First-principles data

Task: estimate the HSE06 hybrid DFT result for trigonal HfH2S (P-3m1, trigonal).
Answer: computed bandgap energy 1.57 eV

Task: estimate the HSE06 hybrid DFT result for monoclinic Rb2ZrTe3 (P21/c, monoclinic).
Answer: computed bandgap energy 0.77 eV

Task: estimate the HSEsol result for Pb3TiO5 (P21).
Answer: computed bandgap energy 3.45 eV

Q: What does r²SCAN+rVV10 give for La3ZnN (Pnma)?
A: The computed bandgap energy is 0.00 eV.

Q: What does HSE06 hybrid DFT give for triclinic NiAuF6 (P-1, triclinic)?
A: The computed bandgap energy is 1.79 eV.

Task: estimate the HSE06 hybrid DFT result for trigonal Sc2MoO6 (P321, trigonal).
Answer: computed bandgap energy 3.66 eV

Q: What does HSE06 hybrid DFT give for hexagonal Ca3SbN (P63/mmc, hexagonal)?
A: The computed bandgap energy is 1.67 eV.

Task: estimate the r2SCAN meta-GGA result for monoclinic KAgZrTe3 (P21/m, monoclinic).
Answer: computed bandgap energy 0.36 eV

Q: What does r2SCAN meta-GGA give for Ti6In2H (Fm-3m)?
A: The computed bandgap energy is 0.00 eV.

Task: estimate the HSE06 hybrid DFT result for wolframite-type InVO4 (P2/c).
Answer: computed bandgap energy 3.04 eV

Task: estimate the HSE06 hybrid DFT result for 2H-tungsten ditelluride.
Answer: computed bandgap energy 1.24 eV
In experiments on WTe2 (1T'), the band gap is 0.06 eV (monolayer, film, epitaxial, approximate, spin-orbit gap, STS and ARPES).

Q: What does r²SCAN+rVV10 give for Bi4Si3O12 (I-43d)?
A: The computed bandgap energy is 4.55 eV.
Measurements on Bi4Si3O12 (I-43d) find an optical gap of 4.35 eV (single crystal, transmission cut-off wavelength).

Q: What does r2SCAN meta-GGA give for BaSn3O4 (P-62c)?
A: The computed bandgap energy is 2.18 eV.

Task: estimate the r2SCAN meta-GGA result for ScCo2B2 (I4/mmm).
Answer: computed bandgap energy 0.00 eV

Task: estimate the r²SCAN+U result for monoclinic NiGaW2O8 (Pc, monoclinic).
Answer: computed bandgap energy 1.31 eV

Task: estimate the r²SCAN+U result for orthorhombic NaCaMnO4 (Cmcm, orthorhombic).
Answer: computed bandgap energy 2.18 eV

Q: What does r2SCAN meta-GGA give for V2B3 (Cmcm)?
A: The computed bandgap energy is 0.00 eV.

Task: estimate the HSE06 hybrid DFT result for TlSeS (C2).
Answer: computed bandgap energy 1.01 eV

Task: estimate the r²SCAN0 result for Li2GeF6 (P42/mnm).
Answer: computed bandgap energy 10.54 eV

Q: What does an optimally tuned hybrid with spin-orbit coupling give for Zn5Se4S (I-4)?
A: The computed bandgap energy is 3.11 eV.
As measured, ZnS0.2Se0.8 (P63mc) has a band gap of 2.84 eV (nanostructure, UV-vis absorption edge).

Q: What does r²SCAN+rVV10 give for cubic Sr3SbBr3 (Pm-3m, cubic)?
A: The computed bandgap energy is 1.83 eV.

Task: estimate the r²SCANh result for CaHgSi2P4 (I-4).
Answer: computed bandgap energy 1.25 eV

Task: estimate the HSE06 hybrid DFT result for orthorhombic Ba2PaO4 (Pbam, orthorhombic).
Answer: computed bandgap energy 0.34 eV

Task: estimate the r²SCAN+rVV10 result for triclinic In3AsS6 (P-1, triclinic).
Answer: computed bandgap energy 0.99 eV

Task: estimate the HSE06 hybrid DFT result for rhombohedral Gd4AsSe3 (R-3m, rhombohedral).
Answer: computed bandgap energy 0.00 eV

Q: What does r²SCAN+rVV10 give for rhombohedral Sn3Sb4 (R-3m, rhombohedral)?
A: The computed bandgap energy is 0.00 eV.

Q: What does DD-RSH-CAM with spin-orbit coupling give for YAlTeO6 (P-31c)?
A: The computed bandgap energy is 7.52 eV.

Q: What does r2SCAN meta-GGA give for hexagonal Ca5Al5Sn (P-6m2, hexagonal)?
A: The computed bandgap energy is 0.00 eV.

Q: What does r²SCAN+U give for triclinic SrZnCr(PO4)2 (P-1, triclinic)?
A: The computed bandgap energy is 2.40 eV.

Task: estimate the r2SCAN meta-GGA result for orthorhombic Sc2ZrCo (Cmcm, orthorhombic).
Answer: computed bandgap energy 0.00 eV

Task: estimate the r²SCAN+U result for BaCu2O4 (I41/a).
Answer: computed bandgap energy 1.08 eV

Q: What does r²SCANh give for hexagonal barium gallate (P63, hexagonal)?
A: The computed bandgap energy is 4.65 eV.